Compound & Symmetry & System & Method & Result & observed \\
\hline
tetragonal CsCaP & P4/nmm, no. 129 & +0.5% biaxial strain in the (001) plane & r2SCAN+D4 & theoretical smallest direct gap 2.108 eV & - \\
monoclinic HfTaVC$_{2}$ & C2, no. 5 & - & HISS+SOC & atomic volume 12.8 Å³ per atom & - \\
rhombohedral As$_{2}$SSe$_{2}$ & R-3m, no. 166 & - & MACE-MPA-0+D3(BJ) (machine-learned potential) & atomic volume 22.2 Å³ per atom & - \\
A15 Nb$_{3}$Os & Pm-3n, no. 223 & - & GGA-PBEsol & atomic volume 16.6 Å³ per atom & volume 16.93 Å³/atom (diffraction) \\
orthorhombic Pt$_{5}$NiSi$_{3}$ & Amm2, no. 38 & - & DFT-LDA & density of electronic states g(E) within roughly 0.2 eV on either side of the Fermi level 0.225 states/eV per atom & - \\
cubic MgPtZnIn & F-43m, no. 216 & - & PET-OMAD-S (machine-learned potential) & formation energy -0.36 eV per atom & - \\
orthorhombic SrAlSi & Cmcm, no. 63 & - & r2SCAN meta-GGA & formation energy -0.29 eV per atom & - \\
rhombohedral Ba$_{2}$MgCu & R3m, no. 160 & - & r2SCAN meta-GGA & bulk resistivity at room temperature 51.0 μΩ cm & - \\
orthorhombic RhAuAg$_{4}$ & Pmmm, no. 47 & - & GGA-PBEsol & density of electronic states g(E) within roughly 0.2 eV on either side of the Fermi level 0.613 states/eV per atom; spin polarization P close to the Fermi level -25.03 %; Hill-averaged shear modulus G$_{H}$ 43.34 GPa; Young's modulus (Voigt–Reuss–Hill average) 118.3 GPa; largest local magnetic moment (spin contribution) 0.427 μB; polycrystalline Poisson's ratio ν (Hill average) 0.365 & - \\
tetragonal CsNaSe & P4/nmm, no. 129 & - & HSE06 hybrid DFT & theoretical smallest direct gap 3.122 eV & - \\
Mg4ZnO5 & R-3m & at 12 GPa & HSE06 hybrid DFT & theoretical smallest direct gap 5.826 eV & - \\
CdIn2GeO6 & R-3 & - & DFT-LDA & hole effective mass m$_{h}$* harmonically averaged over directions 1.570 m₀ & - \\